Task: estimate the PBE+D3(BJ) result for InSb<sub>3</sub>Se<sub>3</sub>Te<sub>3</sub> (R3m).
Answer: mean atomic volume 28.4 Å³/atom

Task: estimate the DFT (PBEsol) result for rock-salt LiBr (Fm-3m).
Answer: a 5.410 Å, density 3.643 g/cm^3, average nearest-neighbour interatomic distance 2.705 Å and minimum Li–neighbor distance d<sub>min</sub> 2.705 Å
Experimentally, it has a = 5.5 Å (rock-salt, powder X-ray diffraction) and a density of 3.47 g/cm³ (rock salt, 295 K, X-ray density).

Q: What does DFT (PBEsol) give for the Sm-Co-Al compound SmCo2Al3 (P6/mmm, No. 191) (+0.5% (0001) biaxial strain)?
A: The magnetic moment is 1.03 μB per atom.

Q: What does DFT (PBEsol) give for VMoN<sub>2</sub> (P6<sub>3</sub>/mmc) (on the lattice of MnMoN2)?
A: The density of states within about 0.2 eV of the Fermi energy is 0.426 states/eV per atom.

Q: What does DFT (PBE) give for rhombohedral BaTiO3 (R3m)?
A: The polycrystalline shear wave velocity is 2.679 km/s and the Θ<sub>D</sub> (elastic) is 374.3 K.
Measurements on BaTiO3 (P4mm) find a transverse speed of sound of 3.16 km/s (ceramic, poled, 90° cut to poling axis).

Q: What does PET-OMAD-S (machine-learned potential) give for Pt<sub>2</sub>TiSi (Pmc2<sub>1</sub>)?
A: The VRH shear modulus G is 62.52 GPa and the polycrystalline Young's modulus (Hill) is 168.6 GPa.

Task: estimate the revPBE result for Nowotny–Juza LiZnP.
Answer: theoretical band gap E<sub>g</sub> 1.43 eV
In the lab, LiZnP (F-43m) shows a band gap of 2.04 eV (optical measurement at room temperature).

Q: What does DFT (PBE) give for SnWSe<sub>4</sub> (P3m1) (at 4 GPa)?
A: The density of states within about 0.2 eV of the Fermi energy is 0.255 states/eV per atom.

Task: estimate the MACE-MPA-0 (machine-learned potential) result for RuIr<sub>3</sub>GeSi<sub>3</sub> (R3).
Answer: E<sub>f</sub> -0.50 eV per atom

Task: estimate the DFT (PBEsol) result for body-centered cubic Sr.
Answer: bulk elastic modulus 12 GPa
In experiments on Sr (Fm-3m), the bulk modulus is 12.08 GPa (298 K, isothermal).

Task: estimate the DFT (r2SCAN) result for Pd<sub>3</sub>NiGe<sub>4</sub> (Pm).
Answer: theoretical band gap E<sub>g</sub> 0.00 eV

Q: What does MACE-MPA-0 (machine-learned potential) give for a freestanding sheet of ReSSe?
A: The mean 2D Young's modulus is 33.81 N/m.

Task: estimate the DFT (PBEsol) result for Y2O3 (Pbcn) (on the lattice of In2O3).
Answer: average nearest-neighbour interatomic distance 2.150 Å and mean distance d<sub>avg</sub> of the 6 nearest atoms from the Y site 2.201 Å

Q: What does PBE+U give for GdPd<sub>2</sub>Ga (Pnma)?
A: The a is 7.442 Å, the cell parameter along the b axis is 7.189 Å and the lattice constant c is 5.673 Å.

Q: What does WC give for FeCo<sub>2</sub>Ni<sub>3</sub> (C2/m)?
A: The magnetic moment is 1.31 μB per atom.

Task: estimate the MACE-MPA-0 (machine-learned potential) result for KBiZr<sub>2</sub>O<sub>6</sub> (P4/mmm).
Answer: frequency of the lowest Γ-point optical mode (negative values denote imaginary frequencies) -174.3 cm⁻¹